r2SCAN+D3(BJ)-ATM run on Rb2NaTa3O9 (P-3m1) finished: calculated smallest direct gap = 2.821 eV
TPSS run on Ga2Se2Te (I41md) finished: calculated smallest direct gap = 1.839 eV
HSEsol run on Ba2AlTaO6 (Fm-3m) finished: calculated smallest direct gap = 5.054 eV
BEEF-vdW run on PbZn3S3Te (P3m1) finished: calculated smallest direct gap = 0.776 eV
DSH run on KNa3Te2 (P-4m2), on the lattice of KNa3Se2 finished: calculated smallest direct gap = 4.191 eV
SCAN0 run on AlBPSb (P3m1), (0001) biaxial strain, ε∥ = +2%, ε⊥ = 0 finished: calculated smallest direct gap = 2.339 eV
r2SCAN+SOC run on Ba3SrZn2As2Sb2 (Pm) finished: calculated smallest direct gap = 0.669 eV
hybrid DFT (HSE06) run on LuRbO2 (R-3m) finished: calculated smallest direct gap = 2.130 eV
r2SCAN+D3(BJ) run on CdIn4P4Se (R3m), with the lattice vectors of CdGa4P4Se finished: calculated smallest direct gap = 1.778 eV
hybrid DFT (HSE06) run on Ga5P4Sb (Imm2), +1% equibiaxial strain in (100) finished: calculated smallest direct gap = 1.306 eV, energy relative to the unstrained cell = 2.391 meV/atom, mean in-plane stress, positive in tension = 1.726 GPa
HISS run on Mg3Hg3S4Te2 (P3m1) finished: calculated smallest direct gap = 0.865 eV, hole mass (harmonic mean over directions) = 0.456 m_e
WC run on Rb2CdF2I2 (I4/mmm) finished: calculated smallest direct gap = 2.447 eV
OFR2 run on BaTlO6I (P312) finished: calculated smallest direct gap = 1.788 eV
DFT (LDA) run on Ca2BN2Cl (R-3m) finished: calculated smallest direct gap = 3.627 eV [observed: Ca2BN2Cl (Pnma): band gap 3.99 eV (powder, diffuse reflectance)]
MS2 run on CsInSe2 (I-4m2) finished: calculated smallest direct gap = 1.563 eV
SCAN0 run on GaSb (P42/mnm) finished: calculated smallest direct gap = 1.324 eV [observed: GaSb (F-43m): band gap 0.67 eV (direct)]
HISS+SOC run on In3GaP2Sb2 (Pmm2) finished: calculated smallest direct gap = 0.627 eV, hole mass (harmonic mean over directions) = 0.111 m_e
PBE0 run on W3MoSe8 (P-6m2), (0001) biaxial strain, ε∥ = +2.4%, ε⊥ = 0 finished: calculated smallest direct gap = 2.190 eV
BEEF-vdW run on Ga4AlP4As (Imm2), -0.8% equibiaxial strain in (010) finished: calculated smallest direct gap = 1.397 eV
DSH run on Li4CuNBrCl (Imm2), -0.5% biaxial strain in the (010) plane finished: calculated smallest direct gap = 3.819 eV
OFR2 run on CaWO4 (I41/a), +3% axial strain in the [001] direction finished: calculated smallest direct gap = 4.053 eV
hybrid DFT (HSE06) run on ZnTiO3 (Cmc21) finished: calculated smallest direct gap = 4.143 eV [observed: ZnTiO3 (R-3): band gap 3.1 eV]
DFT (LDA) run on Cs2SrOsO6 (Fm-3m) finished: calculated smallest direct gap = 1.122 eV
hybrid DFT (HSE06) run on GeSi2 (P3m1), -1.2% axial strain in the [0001] direction finished: calculated smallest direct gap = 1.791 eV
MGGAC run on K2Li2PtO4 (C2/m), +1% axial strain in the [001] direction finished: calculated smallest direct gap = 2.363 eV
HISS run on Sn2GeS2Se4 (P3m1) finished: calculated smallest direct gap = 1.258 eV
TASK run on Sb2O3 (P21/c) finished: calculated smallest direct gap = 3.648 eV [observed: Sb2O3 (Pccn): band gap 3.32 eV (powder, UV-Vis diffuse reflectance)]
sX-LDA run on Hf4Se3S5 (P3m1) finished: calculated smallest direct gap = 1.211 eV
GW (G₀W₀@r2SCAN) run on TlGaSSe (C2/m) finished: calculated smallest direct gap = 1.541 eV
hybrid DFT (HSE06) run on NaLi3Se2 (P-4m2) finished: calculated smallest direct gap = 3.912 eV
r2SCAN+D3(BJ) run on α-KrF2 (I4/mmm), at 2 GPa finished: calculated smallest direct gap = 3.603 eV
DFT (r2SCAN) run on K3InI4 (I4/mmm), +2% axial strain in the [100] direction finished: calculated smallest direct gap = 2.589 eV